We ran PBEsol0 on WYBaKO$_{6}$ in F-43m and found that its computed E$_{g}$ is 4.6 eV.

We ran r2SCAN on SnSr$_{2}$O$_{2}$SeS in Cm (+0.5% biaxial strain in the (100) plane) and found that its lowest q = 0 optical phonon frequency ν$_{opt}$ (minus sign if imaginary) is 79.61 cm^-1, its one-third of the trace of the high-frequency dielectric tensor is 4.961 and its directionally averaged long-wavelength refractive index is 2.227.

We ran r2SCAN on In$_{2}$ScN$_{3}$ in P-3m1 (-0.75% biaxial strain in the (0001) plane) and found that its a is 3.251 Å, its unit-cell edge length c is 7.955 Å, its density ρ is 7.223 g/cc, its mean nearest-neighbour distance is 2.287 Å, its shortest N nearest-neighbour distance is 2.256 Å and its longest N bond length in the first coordination shell is 2.321 Å.

We ran r2SCAN on ordered AlP$_{0.8}$As$_{0.2}$ in I-4m2 and found that its cell volume per atom is 21 Å³ per atom.

When GaNi$_{2}$Zr$_{3}$ in P4/mmm is calculated with PBEsol, the near-Fermi-level density of states (DOS, window half-width ≈ 0.2 eV) is 0.851 states/eV per atom, the Voigt–Reuss–Hill shear modulus is 36.83 GPa, the Young's modulus (Voigt–Reuss–Hill average) is 101.3 GPa, the C11 is 172.6 GPa, the C12 is 119.8 GPa and the C13 is 110.9 GPa.

When ordered Mo$_{0.25}$W$_{0.75}$ in Immm (+1% biaxial strain in the (010) plane) is calculated with SCAN+rVV10, the cell volume per atom is 16 Å³ per atom.

We ran PBEsol on Cs2Na2Mg4As3P in I4mm and found that its lowest q = 0 optical phonon frequency ν$_{opt}$ (minus sign if imaginary) is 56.33 cm^-1.

We ran rSCAN on SnCdTe$_{2}$ in R-3m and found that its E$_{f}$ is -0.3 eV atom⁻¹.

We ran HSE06 on BaCu2SnS3Se in P1 and found that its cell volume per atom is 25 Å³ per atom.

When tetragonal BeCdPb2P4 in I-4, #82 is calculated with PET-OMAD-S (machine-learned potential), the cell volume per atom is 23 Å³ per atom.

We ran evGW0@r2SCAN on HfAg$_{2}$LiNaS$_{4}$ in P-42m and found that its computed lowest direct bandgap is 3.954 eV.

We ran B3PW91 on cubic perovskite barium metasilicate and found that its bulk modulus B is 205 GPa.

We ran rVV10 on VPO5 in P4/nmm (remark: doubtful: two programs disagree under rVV10) and found that its lowest q = 0 optical phonon frequency ν$_{opt}$ (minus sign if imaginary) is 41.23 cm^-1.

When ordered Si$_{0.5}$Ge$_{0.5}$ in R3 (at 2.5 GPa) is calculated with HSE06, the computed E$_{g}$ is 0.0 eV. In the lab, Si0.5Ge0.5 (alloy, amorphous) shows an optical gap of 1.45 eV (film, hydrogenated a-Si,Ge:H, about 50 at.% Ge, glow discharge, Tauc plot).

When CoPt8 in I4/mmm is calculated with SevenNet-0 (machine-learned potential) (remark: without LO-TO splitting), the maximum zone-center phonon frequency (no LO-TO splitting) is 147 cm^-1.

We ran r2SCAN on CaPdCuGa2 in I-4m2 and found that its near-Fermi-level density of states (DOS, window half-width ≈ 0.2 eV) is 0.416 states/eV per atom, its unscreened plasma energy averaged over polarisation directions is 6.068 eV, its in-plane Drude plasma frequency is 6.126 eV, its c-axis unscreened plasma energy is 5.949 eV, its ρ × λ (directional average) is 11.19 10⁻¹⁶ Ω m² and its in-plane ρλ product is 10.51 10⁻¹⁶ Ω m².

We ran LDA on Al$_{2}$InN$_{3}$ in P-3m1 (at 12 GPa) and found that its computed E$_{g}$ is 2.6 eV.

We ran MACE-MPA-0 (machine-learned potential) on Ag$_{2}$CuGd$_{3}$O$_{6}$ in C2/m and found that its E$_{f}$ is -2.4 eV atom⁻¹.

When Al$_{4}$CuAg$_{2}$Ir in P3m1 (+1.6% uniaxial strain along [11-20]) is calculated with PET-MAD-S 1.6 (machine-learned potential), the lowest q = 0 optical phonon frequency ν$_{opt}$ (minus sign if imaginary) is 41.55 cm^-1.

We ran PBEsol on L12 lanthanum tristannide and found that its room-temperature resistivity is 19 micro-ohm cm. In experiments on it, the resistivity is 19.5 μΩ cm (AuCu3 type, single crystal, 300 K, four-probe dc).

When GaAlMn$_{6}$N$_{2}$ in Fm-3m is calculated with HSE06 (remark: doubtful), the lowest q = 0 optical phonon frequency ν$_{opt}$ (minus sign if imaginary) is 94.80 cm^-1.

When HgCdMg$_{2}$Te$_{4}$ in I-4 is calculated with r2SCAN (remark: without LO-TO splitting), the maximum zone-center phonon frequency (no LO-TO splitting) is 256 cm^-1.

When Ga$_{2}$Cu$_{2}$STe$_{3}$ in C2 (+2% biaxial strain in the (001) plane) is calculated with HSE06, the lowest q = 0 optical phonon frequency ν$_{opt}$ (minus sign if imaginary) is 62.66 cm^-1.

We ran HSE06 on monoclinic gallium sesquisulfide in Cc (-1.5% uniaxial strain along [010]) and found that its computed E$_{g}$ is 2.9 eV. As measured, unstrained Ga2S3 (monoclinic, Cc) has a band gap of 3.05 eV (single crystal, 300 K, thermoreflectance).

When Al3InSe4 in Pm-3m (+1.6% uniaxial strain along [110]) is calculated with WC (remark: doubtful), the near-Fermi-level density of states (DOS, window half-width ≈ 0.2 eV) is 0.491 states/eV per atom.

When CdBeSe2 in I-42d (on the lattice of MgBeSe2) is calculated with AK13, the computed lowest direct bandgap is 3.392 eV.

When Hf$_{2}$Na$_{2}$O$_{5}$ in C2/m (-0.75% uniaxial strain along [100]) is calculated with PBEsol (remark: without LO-TO splitting), the maximum zone-center phonon frequency (no LO-TO splitting) is 808 cm^-1.

We ran PBEsol on VHf$_{2}$Se$_{4}$Te$_{2}$ in P3m1 (remark: doubtful: it includes the strain energy of another functional's geometry) and found that its E$_{f}$ is -0.9 eV atom⁻¹.

When Re3Si4 in I4/mmm (at 4 GPa) is calculated with PBEsol (remark: without LO-TO splitting), the maximum zone-center phonon frequency (no LO-TO splitting) is 443 cm^-1.

When Al$_{3}$N$_{2}$P in I-4m2 is calculated with PET-OMAD-S (machine-learned potential), the E$_{f}$ is -1.0 eV atom⁻¹.

We ran r2SCAN on magnesium boron nitride in P4/mmm (+3% biaxial strain in the (001) plane) and found that its E$_{strain}$ is 15.58 meV atom⁻¹ and its mean in-plane normal stress in the tension-positive convention is 7.580 GPa.

When BaAg2S2 in I41/amd is calculated with HSE06, the computed lowest direct bandgap is 3.230 eV.